Computed values

DFT (r2SCAN) predicts that the calcium lutetium sulfide CaLuS₂ (R-3m, No. 166) has a density of states N(E) averaged over approximately EF ± 0.2 eV of 0.309 states/eV per atom, a mean Fermi velocity ⟨vF⟩ of 7.150 10⁵ m/s, an intraband plasma frequency ωp (isotropic average) of 4.967 eV, a basal-plane Drude plasma energy ħω_p of 5.283 eV, an unscreened plasma frequency along c of 4.265 eV and a mean ρ0 × λ over crystal directions of 16.28 10⁻¹⁶ Ω m².
DFT (PBEsol) gives MnAlF5 (Immm) a maximum atom-resolved spin moment of 4.268 μB. Experiment gives MnAlF5 (phase not stated) an ordered moment of 4.05 μB (for Mn, 1.2 K).
DFT (r2SCAN) gives HfMoSn2S8 (C2/m) (+1.5% biaxial strain in the (010) plane, other dimensions held) a lowest zone-centre optic mode frequency (negative when imaginary) of -101.3 cm-1.
hybrid DFT (HSE06) gives tetragonal YC₂ (I4/mmm, No. 139) ((001) in-plane biaxial strain of +2%, no out-of-plane cell relaxation) a theoretical energy gap of 0.00 eV. In experiments on unstrained YC2 (I4/mmm), the band gap is 0 eV (a metal, no gap).
DFT (PBEsol) gives the La-Hf-Ni compound LaHfNi (P4/nmm, No. 129) (remark: without LO-TO splitting) a highest phonon wavenumber at q = 0 (without LO–TO splitting) of 181 cm-1.
DFT (r2SCAN) predicts that Ba₄SbI₄Cl (Immm, No. 71) has a zero-frequency electronic refractive index (directional average) of 2.042.
DFT (PBEsol) gives Si₃CGe₂ (I-4m2, No. 119) (uniaxial strain ∥ [110]: -3.6%) a lowest zone-centre optic mode frequency (negative when imaginary) of 77.31 cm-1.
hybrid DFT (HSE06) predicts that the V-Mo compound V₅Mo₃ (P4/mmm, No. 123) has a theoretical energy gap of 0.00 eV.